Computed values

| compound | symmetry | system | functional | remark | result | experimental value |
|---|---|---|---|---|---|---|
| hexagonal CaCuAs | P63/mmc | - | PBEsol | - | density of states within about 0.2 eV of the Fermi level 0.145 states/eV per atom | - |
| orthorhombic La3SnN | Imm2 | - | r2SCAN | - | density of states within about 0.2 eV of the Fermi level 0.617 states/eV per atom | - |
| CGe2Si7 | R3m | - | r2SCAN+rVV10 | - | density of states within about 0.2 eV of the Fermi level 0.037 states/eV per atom | - |
| L10 NiFe | P4/mmm | - | LDA | - | density of states within about 0.2 eV of the Fermi level 0.824 states/eV per atom; mean Fermi velocity 3.567 10⁵ m/s; spin polarisation near the Fermi level 1.34 %; largest spin moment on one atom 2.258 μB | NiFe (alloy, Fm-3m): ordered moment = 2.6 μB (for Fe, neutron diffuse scattering) |
| orthorhombic Y2NiZn | Amm2 | - | PBEsol | - | density of states within about 0.2 eV of the Fermi level 0.883 states/eV per atom; mean Fermi velocity 2.726 10⁵ m/s; shear modulus (Hill average) 17.40 GPa; Young's modulus (Hill average) 48.28 GPa; Poisson's ratio (Hill average) 0.387; longitudinal speed of sound in a polycrystal 3.975 km/s | - |
| V4GaGe | P4/mmm | - | AM05 | - | density of states within about 0.2 eV of the Fermi level 0.767 states/eV per atom | - |
| hexagonal Ru2Rh | P63/mmc | - | r2SCAN+SOC | - | density of states within about 0.2 eV of the Fermi level 0.966 states/eV per atom | - |
| cubic Co7Al | Fm-3m | uniaxially strained by +1.5% along [001] | PBEsol+SOC | - | density of states within about 0.2 eV of the Fermi level 1.398 states/eV per atom; largest spin moment on one atom 1.581 μB; largest orbital moment on one atom, in size 0.080 μB | - |
| CaAg2In | Fm-3m | at 3 GPa | r2SCAN-L | - | density of states within about 0.2 eV of the Fermi level 0.432 states/eV per atom; mean Fermi velocity 8.016 10⁵ m/s | - |
| rhombohedral lanthanum iron oxide | R-3c | uniaxially strained by -2% along [0001] | PBEsol+SOC | - | density of states within about 0.2 eV of the Fermi level 0.626 states/eV per atom; largest spin moment on one atom 3.080 μB; largest orbital moment on one atom, in size 0.060 μB | unstrained LaFeO3 (Pnma): ordered moment = 4.6 μB (for Fe) |
| tetragonal LaAuAs | I41md | - | AM05+SOC | - | density of states within about 0.2 eV of the Fermi level 0.576 states/eV per atom | - |
| monoclinic Mo2Ru2CN | Pm | - | r2SCAN | - | density of states within about 0.2 eV of the Fermi level 0.513 states/eV per atom; Drude plasma energy (mean over directions) 3.147 eV; resistivity times mean free path, ρλ (mean over directions) 18.86 10⁻¹⁶ Ω m² | - |
| tetragonal Zr2TiCu | P4/mmm | - | PBEsol | - | density of states within about 0.2 eV of the Fermi level 0.784 states/eV per atom; mean Fermi velocity 3.046 10⁵ m/s; shear modulus (Hill average) 46.71 GPa; Young's modulus (Hill average) 123.7 GPa; elastic constant C11 182.6 GPa; elastic constant C12 64.48 GPa | - |
| tetragonal Sc3Cu2Zn | P4/mmm | - | LAK | - | density of states within about 0.2 eV of the Fermi level 0.588 states/eV per atom | - |
| Zr3InB | Pm-3m | - | PBEsol | - | density of states within about 0.2 eV of the Fermi level 0.601 states/eV per atom; shear modulus (Hill average) 82.20 GPa; Young's modulus (Hill average) 201.3 GPa; elastic constant C11 266.3 GPa; elastic constant C12 49.38 GPa; elastic constant C44 68.20 GPa | - |
| orthorhombic Ca2GaSn | Amm2 | - | r2SCAN+D3(BJ) | - | density of states within about 0.2 eV of the Fermi level 0.287 states/eV per atom; mean Fermi velocity 4.794 10⁵ m/s | - |
| hexagonal Sc2AsSe | P63/mmc | - | rev-vdW-DF2 | - | density of states within about 0.2 eV of the Fermi level 0.509 states/eV per atom | - |
| NbO | P4/nmm | on the lattice of VO | PBEsol | - | density of states within about 0.2 eV of the Fermi level 0.361 states/eV per atom; mean Fermi velocity 6.798 10⁵ m/s | - |
| TaRh | Pnma | - | r2SCAN+SOC | - | density of states within about 0.2 eV of the Fermi level 0.448 states/eV per atom | - |
| tetragonal Mn2FeZn | P4/mmm | - | AM05 | - | density of states within about 0.2 eV of the Fermi level 0.824 states/eV per atom; mean Fermi velocity 2.495 10⁵ m/s; spin polarisation near the Fermi level 33.24 %; largest spin moment on one atom 2.215 μB | - |
| tetragonal Zn4SnS5 | I4/mmm | - | r2SCAN | - | density of states within about 0.2 eV of the Fermi level 0.148 states/eV per atom | - |
| TaB3 | C2/m | - | HSE06 | - | density of states within about 0.2 eV of the Fermi level 0.133 states/eV per atom | - |
| tetragonal bismuth oxytelluride (Bi2O2Te) | I4/mmm | - | WC | - | density of states within about 0.2 eV of the Fermi level 0.067 states/eV per atom | - |
| tetragonal HfAu2 | I4/mmm | fixed TiAu2 cell | LDA | - | density of states within about 0.2 eV of the Fermi level 0.402 states/eV per atom; mean Fermi velocity 2.991 10⁵ m/s | - |
| rhombohedral Zr3N | R-3c | - | LDA | - | density of states within about 0.2 eV of the Fermi level 0.827 states/eV per atom | - |
| rhombohedral Sn2Si3 | R3m | - | PBEsol | - | density of states within about 0.2 eV of the Fermi level 0.038 states/eV per atom | - |
| cubic Hf3SnH | Pm-3m | - | r2SCAN+SOC | - | density of states within about 0.2 eV of the Fermi level 0.784 states/eV per atom | - |
| trigonal Rh3NiGa2 | P-3m1 | applied [0001]–[11-20] shear of +2.25% | rVV10 | - | density of states within about 0.2 eV of the Fermi level 0.833 states/eV per atom; spin polarisation near the Fermi level -40.58 %; largest spin moment on one atom 0.663 μB | - |
| orthorhombic Ta4WMoCu2 | Amm2 | - | HSE12s+SOC | - | density of states within about 0.2 eV of the Fermi level 0.616 states/eV per atom | - |
| TaW2Nb | Pm | on the lattice of TaW2Mo | HSE12s | - | density of states within about 0.2 eV of the Fermi level 0.635 states/eV per atom; mean Fermi velocity 6.023 10⁵ m/s | - |
| WC-type molybdenum monocarbide | - | +3% biaxial strain parallel to (10-10) | HSE06 | - | density of states within about 0.2 eV of the Fermi level 0.157 states/eV per atom; mean Fermi velocity 5.936 10⁵ m/s; energy relative to the unstrained cell 45.36 meV/atom; mean in-plane stress, positive in tension 23.55 GPa | - |
| trigonal HfMo2Si2C5 | P3m1 | fixed TiMo2Si2C5 cell | HSE06 | doubtful: the k-mesh, or the interpolation on it, may be too coarse | density of states within about 0.2 eV of the Fermi level 0.287 states/eV per atom | - |